Calculated properties

Within PBE0, Ba₃GeS₅ in Pnma (structure from r2SCAN with the rVV10 vdW correction) is found to have a calculated direct gap E_g^dir of 3.99 eV. Experiment gives it a band gap of 3.0 eV (orthorhombic, single crystal).
Within r²SCAN0, La₃CuGeSe₇ in P6₃ (structure from r2SCAN with the rVV10 vdW correction) is found to have a calculated direct gap E_g^dir of 3.08 eV. In the lab, La3CuGeSe7 (P63) shows a band gap of 2.0 eV (hexagonal, approximate value).
Within r2SCAN, Ag2In2GeSe6 in Cc is found to have a calculated direct gap E_g^dir of 0.82 eV. In experiments on it, the optical gap is 1.55 eV (single crystal, 300 K, at fixed absorption level 300 cm-1, optical transmission).
Within PBE0, HgSb4S8 in C2/c (on the r2SCAN+rVV10 structure) is found to have a calculated direct gap E_g^dir of 2.48 eV.
IrSb3 in Im-3 (on the r2SCAN structure) was studied in mBJ, where its calculated direct gap E_g^dir equals 0.29 eV.
Within HSE06+D3, rhombohedral lithium metaniobate in R3c is found to have a calculated direct gap E_g^dir of 5.25 eV. Experiment gives it a smallest direct gap of 4.0 eV (single crystal, 298 K, direct transition).
Sr₂Si₅N₈ in Pmn2₁ (single point on the r2SCAN geometry) was studied in B3LYP, where its calculated direct gap E_g^dir equals 4.95 eV. When it is measured, the optical gap is 4.4 eV (approximate, reflection spectrum).
sodium trihydrogen selenite in P2₁/c (single point on the r2SCAN geometry) was studied in r²SCANh, where its calculated direct gap E_g^dir equals 5.73 eV. In experiments on it, the optical gap is 4.9 eV (single crystal, 298 K, approximate value, optical absorption edge).
Cs2Hg3S4 in Ibam (on the r2SCAN+rVV10 structure) was studied in G₀W₀@HSE06, where its calculated direct gap E_g^dir equals 3.52 eV. In experiments on Cs2Hg3S4 (Ibam), the optical gap is 2.8 eV (roughly, at an unstated temperature).
Ba3P3O10Cl in Pca21 (on the r2SCAN structure) was studied in r²SCAN0, where its calculated direct gap E_g^dir equals 8.12 eV.
Within G₀W₀@r²SCAN, ZrSeS in P3m1 (structure from r2SCAN with the rVV10 vdW correction) is found to have a calculated direct gap E_g^dir of 2.28 eV.
Within RPBE, Bi4Si3O12 in I-43d is found to have a calculated direct gap E_g^dir of 4.02 eV. As measured, Bi4Si3O12 (I-43d) has an optical gap of 4.35 eV (single crystal, transmission cut-off wavelength).
PbVO₃Cl in Pnma was studied in B3LYP, where its calculated direct gap E_g^dir equals 3.91 eV. In experiments on PbVO3Cl (Pnma), the band gap is 2.25 eV (powder, diffuse reflectance).
tolbachite (copper dichloride) was studied in PBEsol, where its calculated direct gap E_g^dir equals 0.53 eV.
niobium(V) fluoride in C2/m was studied in HSE06 (remark: it relaxed far from the starting structure), where its calculated direct gap E_g^dir equals 7.19 eV.
chalcopyrite magnesium silicon diphosphide (single point on the r2SCAN geometry) was studied in HISS, where its calculated direct gap E_g^dir equals 2.30 eV. Experimentally, it has a band gap of 2.34 eV (chalcopyrite, UV-vis-NIR transmittance).
8H hexagonal perovskite LiBa₄Ta₃O₁₂ was studied in PBEsol, where its calculated direct gap E_g^dir equals 3.18 eV.
NaAsS2 in P21/c was studied in optB88-vdW, where its calculated direct gap E_g^dir equals 1.29 eV. Experimentally, NaAsS2 (P21/c) has a band gap of 2.23 eV.
Within HSEsol, Na₂CdGe₂S₆ in Cc is found to have a calculated direct gap E_g^dir of 3.43 eV.
Within r²SCAN0, LiEuPSe4 in Ama2 is found to have a calculated direct gap E_g^dir of 2.78 eV. Measurements on it find an optical gap of 2.0 eV (at an unstated temperature).
SnP₂S₆ in R3 was studied in r²SCAN+rVV10, where its calculated direct gap E_g^dir equals 1.73 eV.
Within CAM-B3LYP, tetragonal thallium indium selenide (structure from r2SCAN with the rVV10 vdW correction) is found to have a calculated direct gap E_g^dir of 3.48 eV. Experimentally, TlInSe2 (I4/mcm) has a smallest direct gap of 1.36 eV (TlSe type, single crystal, forbidden direct transition, extrapolated to zero pressure, optical absorption).
Within HSE06, NaSb in P2₁/c is found to have a calculated direct gap E_g^dir of 1.10 eV. When NaSb (P21/c) is measured, the band gap is 0.82 eV.
Within HSE06, Na₂Ta₄O₁₁ in R-3c is found to have a calculated direct gap E_g^dir of 5.20 eV. When it is measured, the smallest direct gap is 4.5 eV (powder, UV-vis diffuse reflectance).
spinel ZnSc₂S₄ (single point on the r2SCAN geometry) was studied in CAM-B3LYP, where its calculated direct gap E_g^dir equals 4.27 eV. In experiments on it, the optical gap is 2.1 eV (at 300 K, by optical measurement).
Ba₅Nb₄O₁₅ in P-3m1 was studied in r2SCAN, where its calculated direct gap E_g^dir equals 3.19 eV. In experiments on Ba5Nb4O15 (P-3m1), the smallest direct gap is 3.9 eV (powder, diffuse reflectance).
Within HSE06, δ-diyttrium trisulfide is found to have a calculated direct gap E_g^dir of 2.38 eV. Experiment gives it a band gap of 2.58 eV (monoclinic).
BiNbO4 in Pnna was studied in r²SCANh, where its calculated direct gap E_g^dir equals 4.37 eV. Experiment gives BiNbO4 (P-1) an optical gap of 3.36 eV (at an unstated temperature, by diffuse reflectance, on a polycrystal).
CsCu₂I₃ in Cmcm was studied in RPBE, where its calculated direct gap E_g^dir equals 1.88 eV.
Within LC-ωPBE, lanthanum copper oxyselenide in P4/nmm (single point on the r2SCAN geometry) is found to have a calculated direct gap E_g^dir of 7.34 eV. Experiment gives it a band gap of 2.8 eV (direct).
quartz-type gallium(III) arsenate was studied in RPBE, where its calculated direct gap E_g^dir equals 3.20 eV.
melilite-type Sr₂CdGe₂OS₆ was studied in revPBE+D3, where its calculated direct gap E_g^dir equals 2.54 eV. Experimentally, Sr2CdGe2OS6 (P-421m) has a band gap of 3.62 eV (tetragonal).